Simulation summary

| compound | space group | system | lab value | method | remark | largest atomic spin magnetic moment [μ_B] |
|---|---|---|---|---|---|---|
| AgCrTe2 | R3m | - | - | LDA | doubtful: the moment doesn't fit the electron count, so bands are partly filled on this k-mesh | 3.517 |
| CoNiBr4 | C2/m | nanosheet, 2 layers | - | PBEsol | - | 2.386 |
| CuC2N2S2 | P-1 | nanosheet, 1 layer | - | HSE06 | not the ground state | 0.623 |
| Fe2Se3O9 | P6_3/m | - | - | BLYP | not the ground state | 3.924 |
| 4H-cadmium(II) iodide | P6_3mc | tellurium substituting for iodine (TeI) (site 1 of 2), 1 in 16 | - | PBE+D3 | - | 0.488 |
| KLaFeTaO6 | P4mm | - | - | HSE06 | not the ground state | 4.026 |
| C15 Mg2Pr | - | - | ordered moment = 2 μB (for Pr, neutron powder diffraction) | PBE | - | 2.380 |
| GeSiN2O | Cm | neutral germanium vacancy (VGe), under -2.25% of biaxial strain in the (100) plane (on the ordered crystal's own axes), 30-atom cell | - | PBEsol | doubtful | 0.600 |
| orthorhombic yttrium chromite | - | (100) slab, 11.2 Å film | - | LDA | not the ground state | 2.930 |
| cubic tungsten(VI) oxide | - | neutral hydrogen interstitial (H_i), 32-atom cell | - | PBEsol | doubtful | 0.243 |
| YSi2NbO8 | I-4 | F substituting for O (site 1 of 2), 1 in 16 | - | PBEsol | - | 0.507 |
| CdMnCl4 | C2/m | - | - | HSE06 | - | 4.578 |
| GeCr2SiTe6 | R3 | - | - | rVV10 | - | 2.997 |
| Fe2NiO3 | - | (001) film, about 13 Å thick, with Cr for the outermost Fe | - | PBE | - | 3.461 |
| CdCoF4 | Cmmm | (010) surface, 13.9 Å film | - | PBEsol | - | 2.679 |
| Mg3ZnF8 | Pmmm | neutral fluorine vacancy (VF) (site 2 of 4), 36-atom cell | - | PBE | - | 0.145 |
| NiBi2TiS6 | R3 | - | - | r²SCAN | not the ground state | 1.348 |
| CdZnW2O8 | P2 | nitrogen substituting for oxygen (NO) (site 2 of 4), 6.25% N | - | PBE | doubtful | 0.503 |
| CrCl3 | C2/m | - | CrCl3 (vacancy-ordered CdCl2 type): ordered moment = 3 μB (for Cr) | SCAN | - | 2.726 |
| cubic double perovskite Ba2NaOsO6 | - | cesium substituting for barium (CsBa), 1 in 8 | - | PBE | - | 0.000 |
| AlVSe4 | P2/m | sheet, 2 layers | - | LDA (VWN) | - | 0.000 |
| C1b NiMnSb | - | (110) slab, 6.3 Å film | - | PBE | - | 3.726 |
| PbFe2ZrO6 | R3 | - | - | PBE | - | 3.740 |
| CdZnTe2 | P3m1 | thallium substituting for cadmium (TlCd), 1 in 9 | - | HSE06 | - | 0.166 |